Q: What does DFT (PBEsol) give for CrB-type TaB (+1.6% (001) biaxial strain) (remark: without LO-TO splitting)?
A: The highest zone-center phonon frequency is 643 cm⁻¹.

Task: estimate the DFT (PBEsol) result for NiCoGe2Si2 [R3m].
Answer: resistivity at 300 K 10 μΩ cm

Q: What does HSE06 hybrid DFT give for Heusler Co2MnGa (remark: doubtful)?
A: The volume is 14 Å³ per atom.

Task: estimate the DFT-LDA result for RbNaCdS2 [I-4m2].
Answer: mean electron effective mass 0.21 electron masses

Task: estimate the WC result for TaAu [Cmme].
Answer: volume 17 Å³ per atom

Task: estimate the MVS result for La3Bi6SbAs2 [C2/m] (+0.5% (010) biaxial strain).
Answer: density of states within about 0.4 eV of the Fermi level 0.549 states/eV per atom

Q: What does r2SCAN meta-GGA give for LiGaSe2 [I-42d]?
A: The static dielectric constant is 8.

Task: estimate the r2SCAN+D3(BJ)-ATM result for CsYBiH [P3m1].
Answer: lowest optical phonon at the zone centre (negative if imaginary) 45.79 cm⁻¹, mean electronic relative permittivity 5.402, long-wavelength refractive index (mean over directions) 2.324 and birefringence (extraordinary less ordinary index) -0.388

Task: estimate the DFT (PBEsol) result for CaBi2ZrO6 [R3] (P = 4.5 GPa).
Answer: volume 14 Å³ per atom

Q: What does r2SCAN+SOC give for ordered Pd3In1.5Ga0.5Tl [Cmmm]?
A: The formation energy is -0.4 eV per atom.

Task: estimate the r2SCAN meta-GGA result for TiTe2 [Fd-3m].
Answer: theoretical band gap 0.0 eV
As measured, TiTe2 (P-3m1) has a band gap of 0 eV (metallic, no gap).

Task: estimate the MACE-MPA-0 (machine-learned potential) result for AuNi2Zn [I-4m2].
Answer: lowest optical phonon at the zone centre (negative if imaginary) 106.8 cm⁻¹

Q: What does HSE06 hybrid DFT give for Sc3GeSe2 [Immm] (-3% uniaxial strain along [100])?
A: The lowest optical phonon at the zone centre (negative if imaginary) is 107.9 cm⁻¹.

Task: estimate the DFT (PBEsol) result for Ag5Al [P4/mmm] (under uniaxial strain of +1.5% in the [100] direction).
Answer: lowest optical phonon at the zone centre (negative if imaginary) 60.72 cm⁻¹

Q: What does vdW-DF give for Mg2SiTe4 [I-42m]?
A: The elastic constant C44 is 17.77 GPa, the highest zone-centre vibration of the computed cell is 331.2 cm⁻¹, the Poisson's ratio (Hill average) is 0.302, the longitudinal speed of sound in a polycrystal is 3.198 km/s, the transverse speed of sound in a polycrystal is 1.703 km/s and the elastic Debye temperature is 170.4 K.

Q: What does HISS give for Rb2OsO2F4 [C2/m]?
A: The theoretical band gap is 4.2 eV.

Q: What does r2SCAN meta-GGA give for GeZr3O8 [I-42m] (using the HfZr3O8 cell parameters)?
A: The mean distance to the nearest neighbour is 1.958 Å and the mean distance from the Ge site to its 4 nearest neighbours is 1.785 Å.

Task: estimate the DFT (PBEsol) result for Al5Ge [Cmmm].
Answer: formation energy 0.0 eV per atom

Q: What does PET-MAD-S 1.6 (machine-learned potential) give for hcp In [P6_3/mmc]?
A: The volume is 26 Å³ per atom.
Experiment gives In (I4/mmm) a volume of 26.14 Å³/atom (diffraction).

Task: estimate the HSE06 hybrid DFT result for Mn3Si [P6_3/mmc] (using the Mn3Ge cell parameters) (remark: doubtful; without LO-TO splitting).
Answer: highest zone-center phonon frequency 230 cm⁻¹

Task: estimate the PET-OMAD-S (machine-learned potential) result for CsF2 [I4/mmm] ([110], [001] shear strain component = +5.4%).
Answer: lowest optical phonon at the zone centre (negative if imaginary) 115.3 cm⁻¹

Q: What does SCAN+rVV10 give for HfPt2S2Se4 [C2/m]?
A: The volume is 22 Å³ per atom.

Task: estimate the r2SCAN meta-GGA result for fcc Ir [Fm-3m] (-0.8% uniaxial strain along [110]).
Answer: electron-phonon coupling constant λ 0.422 and electrons' mean free path at 300 K 8.765 nm
Measurements on unstrained Ir (Fm-3m) find an electron–phonon coupling constant of 0.34 (by McMillan's formula).

Q: What does HSE06+BSE give for LuSc2F9 [R-3] (remark: doubtful)?
A: The binding energy of the lowest direct exciton is 2.001 eV, the energy of the lowest bright exciton is 6.435 eV and the refractive index at 589 nm with excitons is 1.610.